Computed values

Measurements on unstrained Ni2MnSn (Fm-3m) find a = 6.053 Å (X-ray diffraction).
Task: estimate the DFT-PBEsol result for Heusler Ni2MnSn (Fm-3m) (-1.5% biaxial strain in the (111) plane).
Answer: unit-cell edge length a 5.927 Å, ρ_calc 9.289 g/cc, ⟨dNN⟩ 2.547 Å, smallest first-neighbour distance of manganese 2.543 Å, distance from Mn to its farthest first-shell neighbor 2.635 Å and (111) out-of-plane strain 1.185 %

Task: estimate the revPBE result for Ba2MnNiO6 (P4/mmm, tetragonal) (-0.5% uniaxial deformation along [110]).
Answer: net magnetization 0.4 μB per atom

Experiment gives unstrained NaF (NaCl structure, Fm-3m) a band gap of 11.6 eV.
Task: estimate the GW (G₀W₀@PBE) result for villiaumite (sodium fluoride) ((111) in-plane biaxial strain of +2%, no out-of-plane cell relaxation).
Answer: computed lowest direct bandgap 10.16 eV

Task: estimate the WC result for infinite-layer CaFeO2 (P4/mmm, tetragonal) (at the lattice parameters of CaCuO2).
Answer: electronic DOS in a window of about ±0.2 eV centered on the Fermi energy 0.415 states/eV per atom, mean carrier speed at the Fermi energy 3.726 10⁵ m/s, spin polarization near the Fermi level -63.21 %, Voigt–Reuss–Hill shear modulus 78.90 GPa, Young's modulus E in the Hill approximation 192.8 GPa and second-order elastic constant C11 274.1 GPa

Q: What does RPBE give for ordered W0.875Mo0.125 (C2/m, monoclinic)?
A: The volume per atom is 16 Å3/atom.

In experiments on In0.25Ga0.75As (alloy, F-43m), the band gap is 1.18 eV (film, strained on GaAs, optical measurement).
Task: estimate the PBE0+D3(BJ) result for ordered In0.25Ga0.75As (R3m, rhombohedral).
Answer: computed bandgap energy 1.1 eV

Task: estimate the SCAN result for CoCu (P-6m2, hexagonal).
Answer: net magnetization 0.9 μB per atom

Task: estimate the DFT-PBE result for Ho2Mn15In2 (R-3m).
Answer: heat of formation 0.1 eV atom⁻¹

Q: What does DFT-PBE give for Cd4Te3Se (P-43m) (+1% biaxial strain in the (111) plane)?
A: The volume per atom is 35 Å3/atom.

Task: estimate the HSE06@PBE result for a sheet of GeInSbSe4 (remark: doubtful).
Answer: ionization energy 5.5 eV

Measurements on CuMnAs (P4/nmm) find a = 3.82, c = 6.318 Å (film, X-ray diffraction).
Q: What does DFT-PBE give for tetragonal CuMnAs (biaxially strained by -3% in the (001) plane)?
A: The unit-cell edge length a is 3.573 Å, the cell length c is 6.556 Å, the ρ_calc is 7.673 g/cc, the ⟨dNN⟩ is 2.454 Å, the smallest first-neighbour distance of manganese is 2.417 Å and the distance from Mn to its farthest first-shell neighbor is 2.930 Å.

Task: estimate the SevenNet-0 (machine-learned potential) result for WV2CrN4 (P-3m1) (remark: without LO-TO splitting).
Answer: ω_max(Γ) 658 1/cm

Task: estimate the revTPSS result for HfGeSi2O8 (Pmmm, orthorhombic) (under 20 GPa pressure).
Answer: hole effective mass (harmonic mean over directions) 1.526 m0

Task: estimate the PET-OMat-S (machine-learned potential) result for HfWC (P3m1).
Answer: compression modulus 219 GPa

Task: estimate the SevenNet-l3i5+D3(BJ) (machine-learned potential) result for NaBaCeSbO6 (F-43m, cubic) (-0.5% uniaxial deformation along [111]).
Answer: strain energy per atom 0.038 meV per atom and σ (uniaxial, tension positive) -0.355 GPa

Q: What does DFT-r2SCAN give for MgPbF6 (P4/mmm, tetragonal) (under 4.5 GPa pressure)?
A: The electronic DOS in a window of about ±0.2 eV centered on the Fermi energy is 0.272 states/eV per atom.

Q: What does DFT-r2SCAN give for a 2D form of LuTaS2Se2 (remark: doubtful)?
A: The ionization energy is 6.0 eV.

Q: What does SCAN give for FeCo4 (C2/m, monoclinic) (+3% uniaxial deformation along [100])?
A: The electronic DOS in a window of about ±0.2 eV centered on the Fermi energy is 0.628 states/eV per atom, the spin polarization near the Fermi level is -59.18 % and the highest spin magnetic moment among all atomic sites is 2.785 μB.

Task: estimate the optB88-vdW result for GeBiSbS4 (R3m, rhombohedral).
Answer: heat of formation -0.1 eV atom⁻¹

Q: What does DFT-PBE give for WVO4 (P21/c, monoclinic) (alternating spin-up and spin-down (001) planes)?
A: The unit-cell edge length a is 5.569 Å, the unit cell dimension b is 4.758 Å, the cell length c is 5.589 Å, the ρ_calc is 7.554 g/cc and the ⟨dNN⟩ is 1.971 Å.

Q: What does DFT (LDA) give for ordered In0.5Ga0.5P0.5As0.5 (P3m1, trigonal)?
A: The unit-cell edge length a is 4.028 Å, the cell length c is 6.645 Å, the ρ_calc is 5.165 g/cc and the ⟨dNN⟩ is 2.409 Å.

Task: estimate the DFT-PBE result for ordered Ca0.5Sr0.5TiO3 (P4/mmm, tetragonal) (remark: doubtful).
Answer: hole effective mass (harmonic mean over directions) 1.175 m0

Task: estimate the PBEsol+D3(BJ) result for ordered Cs0.5Li0.5AuCl3 (I-4m2, tetragonal).
Answer: volume per atom 27 Å3/atom

Q: What does PET-MAD-S 1.6 (machine-learned potential) give for ordered AlP0.5As0.25Sb0.25 (Cm, monoclinic)?
A: The Debye temperature from elastic wave velocities is 395.5 K.

Task: estimate the EAM (force field) result for MoSi2-type Au2Al (I4/mmm) (-3% uniaxial strain along [001], other dimensions held).
Answer: strain energy per atom 7.008 meV per atom and σ (uniaxial, tension positive) -4.652 GPa

Q: What does PBE+D3(BJ) give for CsTlI3 (Pm-3m, cubic)?
A: The volume per atom is 47 Å3/atom.

Task: estimate the DFT-r2SCAN result for Ti3Al3C5 (P63/mmc, hexagonal).
Answer: electronic DOS in a window of about ±0.4 eV centered on the Fermi energy 0.120 states/eV per atom

Task: estimate the DFT-r2SCAN result for PbSiGe2 (Pmm2, orthorhombic) (+4.5% shear, axes [100] and [001]).
Answer: electronic DOS in a window of about ±0.2 eV centered on the Fermi energy 0.059 states/eV per atom

Q: What does r²SCAN+rVV10 give for L12 ScPt3?
A: The second-order elastic constant C44 is 128.9 GPa, the VRH Poisson's ratio is 0.300, the polycrystalline longitudinal elastic wave velocity vl is 4.693 km/s, the transverse elastic wave velocity in the polycrystal is 2.510 km/s and the Debye temperature from elastic wave velocities is 333.6 K.

Q: What does DFT (LDA) give for Sr3Co2O5Cl2 (I4/mmm)?
A: The electronic DOS in a window of about ±0.4 eV centered on the Fermi energy is 0.587 states/eV per atom, the spin polarization near the Fermi level is -64.57 % and the highest spin magnetic moment among all atomic sites is 1.279 μB.

Task: estimate the DFT-PBE result for ScInGaN3 (C2/c).
Answer: average electron effective mass 0.18 m0

Task: estimate the DFT-PBEsol result for chalcopyrite CuInSe2 (I-42d) (+2.25% shear strain between [100] and [001]).
Answer: strain energy per atom 1.204 meV per atom